Q: What does HSE06 give for Cu3Nb2O8(0 0 1) in P-1 (11.5 Å thick) (remark: not the ground state)?
A: The surface energy per unit area is 0.8 J/m^2.

Q: What does PBEsol give for a rhenium-for-tantalum substitution (ReTa) in wolframite-type scandium tantalate in P2/c (substitution level 1/4)?
A: The energy of substitution is 5.8 eV.

Task: estimate the r2SCAN result for AgCu2Pt(11-20) in R-3m (6.8 Å thick).
Answer: mean distance to the closest neighbouring atom 2.570 angstrom, film thickness measured between the outermost atomic centers 5.697 angstrom and shortest interatomic distance d_min 2.454 angstrom

Task: estimate the r²SCAN+D3(BJ)-ATM result for AsIRa2 in R-3m.
Answer: volume per atom 45 Å³/atom

Q: What does SOGGA give for AsBr2SbSr4 in I-4m2 (remark: doubtful)?
A: The static dielectric constant is 14.

Task: estimate the PBEsol result for Co4Sn6Y in I-42m.
Answer: electronic density of states near the Fermi level (within about 0.4 eV) 0.588 states/eV per atom, Hill shear modulus 58.99 GPa, isotropic Young's modulus in the Voigt–Reuss–Hill (VRH) scheme 151.4 GPa, elastic stiffness coefficient c11 207.9 GPa, elastic stiffness coefficient c12 50.11 GPa and elastic stiffness coefficient c13 80.23 GPa

Task: estimate the HISS result for ordered K0.6Na0.4I in Immm.
Answer: computed VBM–CBM gap 5.1 eV

Q: What does SevenNet-0 (machine-learned potential) give for Sr3PdP4 in Immm?
A: The volume per atom is 25 Å³/atom.

Task: estimate the HSE06 result for ordered In0.6Al0.4P(0 1 0) in Cm (4.0 Å thick).
Answer: computed direct band gap 2.855 eV
Experimentally, In0.6Al0.4P (alloy, P63mc) has a band gap of 2.23 eV (nanostructure, 300 K, photoluminescence).

Q: What does r2SCAN give for Sn substituting for V in γ-VH2 in Fm-3m (1 in 16) (remark: doubtful)?
A: The lattice parameter a is 4.348 angstrom, the ⟨d⟩ from the doped site to its 8 NNs is 2.456 angstrom and the lattice volume change on a per-atom basis is 11.92 %.

Q: What does TASK give for CrIr4PdRh2 in P-4m2?
A: The electronic density of states near the Fermi level (within about 0.4 eV) is 0.904 states/eV per atom, the spin polarization P close to the Fermi level is 22.48 % and the maximum spin magnetic moment on a single atom is 3.021 Bohr magnetons.

Q: What does HISS give for a gold-for-rhodium substitution (AuRh) in Pd13Rh2 in P-1 (substitution level 1/4) (remark: doubtful)?
A: The net spin magnetic moment per cell is 15.93 Bohr magnetons and the maximum spin magnetic moment on a single atom is 1.806 Bohr magnetons.